* La2Ag4ZnIn3 (Amm2), +4.5% shear strain between [100] and [010]: DFT-PBEsol (remark: doubtful) DOS within ~0.2 eV of EF 0.654 states/eV per atom
* Cd2CsP2Rb (P4mm, no. 99): DFT-PBEsol formation energy per atom -0.36 eV per atom
* F6MoSr (R-3, no. 148): DFT-HSE06 net magnetic moment μ 0.25 μ_B/atom
* AlO4W (Cmmm, no. 65): DFT (LDA) DOS within ~0.2 eV of EF 0.217 states/eV per atom
* CuMgTiZn (F-43m, no. 216), at a pressure of 10 GPa: DFT-r2SCAN a-axis lattice constant 6.055 angstrom, ρ 6.018 g/cm3, average nearest-neighbor distance 2.622 angstrom, shortest Mg–X distance (X in the first shell) 2.622 angstrom, maximum distance from Mg to its first-shell neighbors 2.622 angstrom, relative volume variation -7.868 %
* Ca4ScSe6Y (C2/m, no. 12): DFT-HSE06 computed energy band gap 0.00 eV
* V5W4 (P-3m1, no. 164): PET-MAD-S 1.6 (machine-learned potential) average volume per atom 14.5 Å³/atom
* rutile-type IrO2, [100] axis strained uniaxially by -1%: revTPSS average volume per atom 10.8 Å³/atom [experiment: unstrained IrO2 (P42/mnm): volume 10.68 Å³/atom (diffraction)]
* AlAs4Ga3 (P-4m2, no. 115): DFT-PBEsol average volume per atom 22.7 Å³/atom
* Ca2CuF2O2 (I4/mmm, no. 139): DFT-HSE06 computed energy band gap 0.00 eV
* MgPb2S2SnTe2 (P2/m, no. 10): PET-OMat-S (machine-learned potential) modulus of rigidity (Hill average) 24.08 GPa, Young's modulus (Voigt–Reuss–Hill average) 61.60 GPa, largest normal-mode wavenumber at the simulation cell's Brillouin-zone center 232.4 cm^-1, isotropic Poisson ratio (VRH) 0.279, longitudinal sound speed in the polycrystalline material 3.525 km/s, polycrystalline shear wave velocity 1.951 km/s
* Pd5PtTa4 (Cmmm, no. 65): HSE12 computed energy band gap 0.00 eV
* Ti2Se (P4/nmm): DFT-r2SCAN ρ(300 K) 48.1 μΩ·cm
* Ga3P2As (I-4m2): DFT-r2SCAN (remark: without LO-TO splitting) highest phonon wavenumber at q = 0 (without LO–TO splitting) 372 cm^-1
* rock-salt CdS, under uniaxial strain of +1% in the [110] direction, other dimensions fixed: DFT-r2SCAN average nearest-neighbor distance 2.730 angstrom, shortest S–X distance (X in the first shell) 2.730 angstrom, maximum distance from S to its first-shell neighbors 2.744 angstrom
* AlGaN3Sc (I4mm, no. 107), at a pressure of 7.5 GPa: DFT-HSE06 computed energy band gap 1.92 eV
* CoCuNiTa (Pmmm, no. 47), constrained to the TaRuNiCu lattice: DFT-r2SCAN average nearest-neighbor distance 2.579 angstrom, mean Co-site bond distance (CN = 12) 2.658 angstrom
* HfN6Y4Zr (C2/m, no. 12): DFT-PBEsol DOS within ~0.4 eV of EF 0.187 states/eV per atom
* SbSc2Zn (Amm2, no. 38): DFT-HSE06 (remark: doubtful: it includes the strain energy of another functional's geometry) formation energy per atom -0.70 eV per atom
* AgSnTiZn (P4mm, no. 99): PET-OMAD-S (machine-learned potential) formation energy per atom -0.10 eV per atom
* LiAlO2 (Pna21): DFT-HSE06 computed energy band gap 6.89 eV
* GeHf2 (I4/mcm, no. 140), biaxially strained by -2% in the (001) plane: DFT-PBEsol (remark: doubtful) strain energy 14.97 meV/atom
* Ga4InP2Sb3 (R3m, no. 160): AM05 DOS within ~0.2 eV of EF 0.033 states/eV per atom
* GePb2Si7 (R3m, no. 160): PET-OMAD-S (machine-learned potential) (remark: metallic, and in good metals electrons carry most of the heat; the lattice part leaves out scattering by electrons, so may be too high) lowest Γ-point phonon frequency excluding acoustic modes (imaginary reported as negative) 27.63 cm^-1, directionally averaged lattice thermal conductivity κL at 300 K 12.49 W/m·K, lattice thermal conductivity perpendicular to the c axis at 300 K 16.00 W/m·K, c-axis lattice thermal conductivity at 300 K 5.476 W/m·K, lattice thermal conductivity (κxx + κyy + κzz)/3 at 300 K with one isotope per element 13.09 W/m·K